Simulation summary

| Formula | Symmetry | Method | Remark | Result | experiment |
|---|---|---|---|---|---|
| Mg4Ni3O5(OH)2F2 | P3m1 | r2SCAN+U | - | maximum magnetic moment on an individual atom 1.68 μ_B; magnetisation μ0M 0.00 T | - |
| CrVO4-type iron vanadate | - | DFT-PBE | - | maximum magnetic moment on an individual atom 3.61 μ_B; magnetisation μ0M 0.00 T; min(E_non-FM) − EFM -112 meV per magnetic atom | FeVO4 (P-1): ordered moment = 4.51 μB (for Fe, the largest of three sites, along the ellipse's major axis, at 2 K, by neutron diffraction) |
| ThMnCoSi2 | I4/mmm | DFT-r2SCAN | - | maximum magnetic moment on an individual atom 3.48 μ_B; magnetisation μ0M 0.00 T; absolute spin polarisation at the Fermi level 0.0 %; min(E_non-FM) − EFM -40 meV per magnetic atom | - |
| rock-salt LuTe | Fm-3m | DFT-PBE | - | magnetic moment 0.00 Bohr magnetons per atom | - |
| hollandite-type KRu4O8 | - | DFT-r2SCAN | - | volume 11.8 Å³/atom | volume = 11.75 Å³/atom (diffraction) |
| La2UO6 | Immm | DFT-r2SCAN | - | enthalpy of formation -3.67 eV/atom | - |
| Gd2CdSe4 | I-42d | DFT-r2SCAN | - | volume 28.6 Å³/atom | - |
| K2FeS2F | P-3m1 | DFT-r2SCAN | - | volume 20.2 Å³/atom | - |
| MgNiZn2 | F-43m | DFT-r2SCAN | - | enthalpy of formation -0.11 eV/atom | - |
| RbHg2 | Fd-3m | DFT-r2SCAN | - | ρ 8.27 g cm⁻³; E_compound − E_competing phases 54 meV per atom; E_coh 0.79 eV/atom; electronic density of states at the Fermi level N(EF) 0.54 per eV per atom | RbHg2 (KHg2 type, Imma): density = 8.06 g/cm³ |
| CuBeAlS3 | C222 | DFT-PBE | - | magnetic moment 0.00 Bohr magnetons per atom | - |
| PdSeS | Cc | r2SCAN+rVV10 | - | calculated smallest direct bandgap minus fundamental bandgap of an isolated layer 0.20 eV; isolated-layer ionization energy IE (work function if metallic) 5.70 eV; vacuum-level shift from one side of a freestanding layer to the other 0.37 eV; calculated band gap increase from bulk to freestanding monolayer 0.49 eV; total magnetic moment per area of an isolated single layer 0 μB per nm² | - |
| Cs2Mo6Te3S3 | P-62m | r2SCAN+rVV10 | - | enthalpy of formation -0.80 eV/atom | - |
| Ca2SnVO6 | P21/c | r2SCAN+U | - | enthalpy of formation -2.74 eV/atom | - |
| LuYO2I2 | Pmma | DFT-r2SCAN | - | high-frequency dielectric constant ε∞ (r2SCAN) 4.54 | - |
| ScTiVH7 | Cmcm | DFT-r2SCAN | - | enthalpy of formation -0.44 eV/atom | - |
| RhPSe | P213 | GW (G0W0 from r2SCAN) | - | calculated energy gap 1.82 eV | - |
| Eu2Si | Pnma | DFT-PBE | - | magnetic moment 4.67 Bohr magnetons per atom | - |
| C3NI | P21/m | r2SCAN+D4 | - | magnetic moment 0.00 Bohr magnetons per atom | - |
| beta-nickel hydroxide | - | r2SCAN+rVV10 | - | calculated energy gap 2.90 eV | optical gap = 3.7 eV (approximate, p-type, discharged electrode material, optical absorption) |
| Na2LiSb | P63/mmc | r2SCANh | - | magnetic moment 0.00 Bohr magnetons per atom | - |
| Cu3Mg5O8 | Pccm | a study of an altermagnet's splitting in HSE06 (with r2SCAN's k-mesh correction) | from a coarse k-mesh | mean altermagnetic spin-splitting energy calculated with the HSE06 hybrid functional 0.019 eV | - |
| CoFeVO4 | Imma | DFT-r2SCAN | - | enthalpy of formation -1.91 eV/atom | - |
| CaAuP | P63/mmc | DFT-r2SCAN | - | volume 20.8 Å³/atom | - |